DFT results

PBE+D3(BJ) predicts that Ba₃Sr₃GaBiO₂ (P4̄m2) has a density of states within about 0.4 eV of the Fermi energy of 0.317 states/eV per atom. LDA predicts that a (110) thin film of CeTe (about 8 Å thick, with Bi for the outermost Ce) (remark: doubtful) has a density of states within about 0.2 eV of the Fermi energy of 1.244 states/eV per atom and a spin polarization near the Fermi level of 56.31 %. GGA-PBE predicts that Si₄GeC₃ (P4̄3m) has an a-axis length of 4.684 Å. r²SCAN predicts that the (010) surface of Nb2O5 (Pmmn) (12.9 Å film) has a surface energy σ of 0.80 J/m^2. LAK predicts that InAs has a volume of 30.1 Å³/atom. In the lab, it shows a volume of 27.79 Å³/atom (diffraction). GGA-PBE gives AlB2N3 (Cm) a volume of 9.4 Å³/atom. BLYP predicts that Cl on the O site (Cl_{O}) (site 2 of 3) in ScInAl₂O₆ (P3̄m1) (1 in 24) has a substitution energy E_sub of 5.18 eV. MACE-MPA-0+D3(BJ) (machine-learned potential) gives Sb₄Se₃Te₃ (C2/m) a volume of 28.9 Å³/atom. GGA-PBE gives ZrHfCN (P4/mmm) a density of states within about 0.4 eV of the Fermi energy of 0.219 states/eV per atom. LDA predicts that a neutral Hg vacancy (site 1 of 2) in CdHg2S3 (P3m1) (24-atom cell, from the pure elements) has an E_f of 2.52 eV. PET-MAD-S 1.6 (machine-learned potential) predicts that Be₂Zn₃Se₂Te₃ (Cm) has a volume of 23.9 Å³/atom. GGA-PBEsol gives the (100) surface of K5Cl3Br2 (Immm) (6.7 Å film) an average nearest-neighbor distance ⟨dNN⟩ of 3.088 Å, a height difference between the highest and lowest nuclei in the film of 4.627 Å and a smallest interatomic separation of 3.049 Å. LDA gives Te on the Sb site (Te_{Sb}) (site 1 of 2) in In₃As₂Sb (Pm) (1 in 4) (remark: doubtful: it includes the strain energy of another functional's geometry) a substitution energy E_sub of -0.08 eV. GGA-PBEsol predicts that the (110) facet of MgPb (P4/mmm) (13.1 Å film) (remark: doubtful: it includes the strain energy of another functional's geometry) has a surface energy σ of 0.54 J/m^2. SevenNet-0 (machine-learned potential) predicts that a neutral As monovacancy (V_{As}) in AlAs (32-atom cell, As-rich) has an E_f of 3.27 eV. GGA-PBEsol gives As substituting for P (9-fold site) in MgRh6P4 (P-6m2) (1 in 12) a substitution energy E_sub of 0.96 eV. GGA-PBE predicts that D03 Fe₃Si has a volume of 11.0 Å³/atom. In the lab, Fe3Si (Fm-3m) shows a volume of 11.24 Å³/atom (diffraction). LDA predicts that Sb on the Sn site (Sb_{Sn}) (site 2 of 2) in TiSn₃Se₈ (P3̄m1) (1 in 9) has a substitution energy E_sub of 0.69 eV. PET-MAD-S 1.6 (machine-learned potential) predicts that Al₄N₃F₃ (C2) has an E_form of -2.19 eV atom⁻¹. GGA-PBEsol predicts that GeSi₂N₄ (Pm) has a volume of 11.1 Å³/atom. GGA-PBEsol predicts that a neutral Mo monovacancy (V_{Mo}) (site 1 of 2) in TiMoN₂ (P3m1) (32-atom cell) has a density of states within about 0.4 eV of the Fermi energy of 0.460 states/eV per atom. PET-OMat-S+D3(BJ) (machine-learned potential) predicts that Cd on the Ga site (Cd_{Ga}) (next to 1 Ga and 3 Se) in In₂Ga₂SSe₃ (P3m1) (1 in 8) has a substitution energy E_sub of 0.81 eV. LDA predicts that a (100) thin film of TaWMo (about 8 Å thick (on the ordered crystal's own axes)) has a density of states within about 0.2 eV of the Fermi energy of 0.971 states/eV per atom. GGA-PBE predicts that Fe on the Cu site (Fe_{Cu}) in beta-brass (CuZn) (Pm3̄m) (25% Fe) has a density of states within about 0.4 eV of the Fermi energy of 0.321 states/eV per atom, a spin polarization near the Fermi level of 19.16 %, a net spin magnetic moment per cell of 0.855 μ_B and a largest single-site spin moment (m_max) of 1.205 μ_B. WC predicts that a (001) thin film of AuCu₅ (about 13 Å thick ({111} on the underlying cubic axes)) has a density of states within about 0.2 eV of the Fermi energy of 0.308 states/eV per atom. GGA-PBEsol gives the (112̄0) facet of Li₂TaNbO₆ (R3̄) (10.4 Å film) (remark: doubtful: the cells may differ in a second way, such as a distortion that only some of them made, so their differences needn't come from the stated change) an electron affinity (EA) of 3.61 eV. HSE06@PBE predicts that InAl₂N₃ (P3m1) has a calculated width of the largest electronic gap close to EF of 1.657 eV and a calculated highest occupied to lowest unoccupied eigenvalue gap of 1.657 eV. LAK predicts that the (0001) surface of trigonal Te (P3221) (13.9 Å film) has a calculated E_gap of 0.00 eV. In experiments on bulk Te (hexagonal, P3121), the band gap is 0.33 eV. GGA-PBEsol gives the (110) facet of WSiO₄ (I4₁md) (6.5 Å film) an electron affinity (EA) of 4.46 eV. PBEsol+U gives layered perovskite Sr₂MoO₄ a density of states within about 0.4 eV of the Fermi energy of 0.358 states/eV per atom. GGA-PBE predicts that ZnPtAs2 (R3m) has a volume of 22.6 Å³/atom. r²SCAN predicts that the (001) facet of Ag (12.4 Å film) has a work function φ of 4.22 eV. In experiments on it, the work function is 4.64 eV (fcc, single crystal, (001) face).